{"compound": "CsTa3O6", "space_group": "R-3", "method": "r²SCAN+rVV10", "atomic volume [A^3/atom]": 16.9}
{"compound": "TiO2", "space_group": "P6_222", "method": "HSE06", "atomic volume [A^3/atom]": 19.5, "expt.": "TiO2 (P42/mnm): volume = 10.40 Å³/atom (diffraction)"}
{"compound": "TlBaBiTeO6", "space_group": "P4/nmm", "method": "r²SCAN", "ΔHf [eV per atom]": -1.61}
{"compound": "NbVC2", "space_group": "R-3m", "system": "(10-14) surface", "method": "the study of adsorption in HSE06+D4 (starting from r²SCAN's structures)", "H adsorption energy (HSE06+D4) [eV]": 0.01}
{"compound": "AcCuTe2", "space_group": "R-3m", "method": "r²SCAN+rVV10", "atomic volume [A^3/atom]": 43.7}
{"compound": "L12 FePd3", "system": "(110) surface plane", "method": "r²SCAN", "surface energy σ [J/m2]": 1.86}
{"compound": "YOBr", "space_group": "C2/m", "method": "r²SCAN", "net magnetization [μB per atom]": 0.00}
{"compound": "NaGdAg8Cd2Sn4Se8S8", "space_group": "C2", "method": "r²SCAN+rVV10", "remark": "the magnetic order is undecided", "maximum atomic magnetic moment μ_max [μ_B]": 6.96, "magnetisation μ0M [T]": 0.10, "min(E_non-FM) − EFM [meV per magnetic atom]": -1}
{"compound": "ZnGa2P2S", "space_group": "Pmn2_1", "method": "r²SCAN", "calculated energy band gap [eV]": 2.19}
{"compound": "Pt3Al2Si4", "space_group": "P-3m1", "method": "r²SCAN", "G-modulus [GPa]": 36, "tensile modulus [GPa]": 102}
{"compound": "HfW2O8", "space_group": "P-31c", "system": "(0001) surface plane", "method": "r²SCAN+rVV10", "ionization potential [eV]": 9.19}
{"compound": "LaZr2Pt", "space_group": "P4_2/nbc", "method": "r²SCAN", "remark": "the magnetic order is undecided", "maximum atomic magnetic moment μ_max [μ_B]": 0.25, "magnetisation μ0M [T]": 0.00, "absolute spin polarisation at the Fermi level [%]": 0.00, "min(E_non-FM) − EFM [meV per magnetic atom]": -4}
{"compound": "GaAlS2", "space_group": "R3m", "method": "derived from HSE06, and from the study of doping limits (r²SCAN+rVV10, against HSE06's band edges)", "doping-limit window width [eV]": 2.41}
{"compound": "Li2Pd4GeSi", "space_group": "P4/mmm", "system": "(112) surface plane", "method": "RPBE", "DFT (RPBE) adsorption energy for O* [eV]": -0.04, "RPBE adsorption energy of CO [eV]": -0.76, "difference in adsorption energy (O minus CO) calculated with the RPBE functional [eV]": 0.72}
{"compound": "TlMg2AlTe4", "space_group": "I-42m", "method": "r²SCAN+rVV10", "atomic volume [A^3/atom]": 32.5}
{"compound": "KBaMg3As3", "space_group": "P4/nmm", "method": "HSE06", "calculated direct band gap [eV]": 1.63}
{"compound": "Sr10O4(AsO3)3(AsO4)", "space_group": "P1", "method": "HSE06", "calculated direct band gap [eV]": 4.57, "mass density [g cm⁻³]": 4.41}
{"compound": "Ca2PN3", "space_group": "Cmce", "method": "r²SCAN+U ΔSCF, scaled to measurement", "estimated energy of the first Ce³⁺ 4f–5d absorption band [eV]": 2.39}
{"compound": "Th9O10Te8", "space_group": "I4/mmm", "method": "r²SCAN+rVV10", "G-modulus [GPa]": 49, "tensile modulus [GPa]": 119}
{"compound": "Cu16Al16SiTe16S15", "space_group": "P1", "system": "treated as non-magnetic", "method": "B3LYP", "atomic volume [A^3/atom]": 24.1}
{"compound": "GaSbO4", "space_group": "I4_1md", "method": "r²SCAN", "mass density [g cm⁻³]": 6.58, "formation energy with respect to competing phases [meV per atom]": -102, "crystal binding energy relative to isolated atoms [eV per atom]": 4.59, "expt.": "GaSbO4 (rutile, P42/mnm): density = 6.54 g/cm³"}
{"compound": "Zn3Ga4Al3Ge3N13", "space_group": "P63", "method": "r²SCAN", "tensile modulus [GPa]": 278}
{"compound": "Y2CrO6", "space_group": "Pnma", "method": "r²SCAN", "mass density [g cm⁻³]": 4.51, "formation energy with respect to competing phases [meV per atom]": -35, "crystal binding energy relative to isolated atoms [eV per atom]": 6.23}
{"compound": "OsZn2", "space_group": "P63/mmc", "method": "r²SCAN", "mass density [g cm⁻³]": 12.69, "formation energy with respect to competing phases [meV per atom]": 244, "crystal binding energy relative to isolated atoms [eV per atom]": 3.51, "total DOS at the Fermi energy [per eV per atom]": 0.57}
{"compound": "PbLa2O4", "space_group": "R-3m", "system": "(01-12) surface plane", "method": "r²SCAN", "remark": "perhaps lowered by a distortion", "surface energy σ [J/m2]": 0.51}
{"compound": "ScTaB3H", "space_group": "R-3m", "method": "r²SCAN", "atomic volume [A^3/atom]": 9.2}
{"compound": "CaZrN2", "space_group": "C2/c", "method": "r²SCAN", "G-modulus [GPa]": 129, "tensile modulus [GPa]": 308}
{"compound": "Y2HgSe4", "space_group": "Fd-3m", "method": "r²SCAN+rVV10", "mass density [g cm⁻³]": 5.75, "formation energy with respect to competing phases [meV per atom]": 24, "crystal binding energy relative to isolated atoms [eV per atom]": 4.51}
{"compound": "Pb6La2HfSn2Te13", "space_group": "P-1", "method": "r²SCAN+rVV10", "ΔHf [eV per atom]": -0.75}
{"compound": "ScReRu2Si4", "space_group": "P-1", "method": "r²SCAN", "net magnetization [μB per atom]": 0.00}
{"compound": "Cu2HgSnSe3S", "space_group": "Cm", "system": "(110) surface plane", "method": "r²SCAN", "surface energy σ [J/m2]": 0.37}
{"compound": "CrNb4V2SiO20", "space_group": "P2", "method": "r²SCAN+rVV10", "incompressibility [GPa]": 56}